First-principles data

We ran DFT-PBEsol on LaAuSb2 [P4/nmm] and found that its formation energy is -0.8 eV/atom. When TiTa8AlC6 [P-6m2] is calculated with MACE-MPA-0 (machine-learned potential), the mean atomic volume is 13 Å³ per atom. We ran vdW-DF-cx on Pb2FeCoO6 [Fm-3m] (under an applied pressure of 4 GPa) and found that its electronic density of states near the Fermi level (within about 0.2 eV) is 0.590 states/eV per atom, its spin polarization near EF is -9.48 % and its maximum atom-resolved spin moment is 2.523 μ_B. We ran PET-MAD-S 1.6 (machine-learned potential) on Nb2AsP [P1] and found that its polycrystalline transverse sound velocity is 3.597 km s⁻¹ and its Debye temperature from elastic constants is 465.1 K. We ran DFT-PBEsol on 211 MAX phase vanadium aluminum carbide and found that its formation energy is -0.6 eV/atom. When it is measured, the formation enthalpy is -188 kJ/mol, or -0.488 eV per atom (give or take 0.037, at 298 K, from a reaction's equilibrium temperature). We ran WC on Y2O3 [R-3c] (-1.6% biaxial strain in the (11-20) plane) and found that its effective mass of electrons is 0.50 m_0. We ran MACE-MPA-0 (machine-learned potential) on ZrTe [P-6m2] (+1.5% biaxial strain in the (0001) plane, other dimensions held) (remark: without LO-TO splitting) and found that its highest Γ-point phonon frequency is 167 cm-1. When pyrite-type RuS2 [Pa-3] (-4.5% uniaxial strain along [111]) is calculated with DFT-PBE, the mean atomic volume is 15 Å³ per atom. Measurements on unstrained RuS2 (Pa-3) find a volume of 14.72 Å³/atom (diffraction). We ran DFT-PBE on Zr2Mo2InTe8 [Imm2] and found that its electronic density of states near the Fermi level (within about 0.4 eV) is 0.360 states/eV per atom, its spin polarization near EF is -5.11 % and its maximum atom-resolved spin moment is 0.139 μ_B. We ran LDA (VWN) on mercurous fluoride [I4/mmm] and found that its calculated band gap is 1.2 eV. We ran DFT-PBEsol on monoclinic ZrO2 [P21/c] (-4.5% biaxial strain in the (001) plane, other dimensions held) and found that its mean nearest-neighbour distance is 2.022 angstrom, its shortest O–neighbor distance in the first coordination shell is 1.994 angstrom and its first-shell O bond distance (max.) is 2.179 angstrom. We ran DFT (r2SCAN) on fluorite-type magnesium fluoride [Fm-3m] (under an applied pressure of 4 GPa) and found that its mean atomic volume is 10 Å³ per atom. Experiment gives MgF2 (P42/mnm) at ambient pressure a volume of 10.87 Å³/atom (diffraction). When Rb4CdAsP [R3m] (on the lattice of K4CdAsP) is calculated with DFT (r2SCAN) (remark: without LO-TO splitting), the highest Γ-point phonon frequency is 353 cm-1. We ran DFT-PBEsol on Pb4SSeTe2 [Pmm2] (biaxially strained by +1.6% in the (010) plane) (remark: doubtful: the gap is so narrow that the bands may be inverted) and found that its hole eff. mass (directional harmonic avg.) is 0.104 m_0. When GaAlO3 [R3c] is calculated with DFT-PBE, the ΔE relative to the R32 configuration is -6.398 meV per atom. When BeHg3Zn2Se6 [Cm] is calculated with PET-MAD-S 1.6+D3(BJ) (machine-learned potential), the min. optical phonon freq. at Γ (imag. as negative) is 10.90 cm-1. When a freestanding sheet of WMo3SSe7 is calculated with PBE+SOC (remark: doubtful), the valence band maximum below the vacuum level is 5.3 eV. We ran rev-vdW-DF2 on SnPb3O4 [I4mm] (+1.2% biaxial strain in the (001) plane) and found that its mean atomic volume is 20 Å³ per atom. When TaNbRu6 [P4/mmm] (+1.6% biaxial strain in the (001) plane) is calculated with DFT (LDA) (remark: doubtful), the ΔE vs. the undeformed cell is 7.708 meV per atom. When ordered Ta0.5Nb0.5P [Pmm2] (+0.5% uniaxial strain parallel to [100]) is calculated with DFT (r2SCAN), the electronic density of states near the Fermi level (within about 0.2 eV) is 0.160 states/eV per atom. When CdSn3S2Se2 [R-3m] (biaxially strained by +0.5% in the (0001) plane) is calculated with DFT (LDA), the ΔE vs. the undeformed cell is 0.132 meV per atom and the average in-plane stress (tensile positive) is 0.439 GPa. When cubic indium arsenide [F-43m] (+1.5% uniaxial deformation along [111], cell otherwise fixed) is calculated with DFT (LDA), the ΔE vs. the undeformed cell is 1.715 meV per atom and the longitudinal stress in uniaxial tension (+) or compression (−) is 1.570 GPa. When Ag4Cu3Al3 [Amm2] (under an applied pressure of 10 GPa) is calculated with DFT-PBEsol, the mean atomic volume is 14 Å³ per atom. When TaNb5AsP5 [Cm] is calculated with PET-MAD-S 1.6 (machine-learned potential), the min. optical phonon freq. at Γ (imag. as negative) is 110.5 cm-1.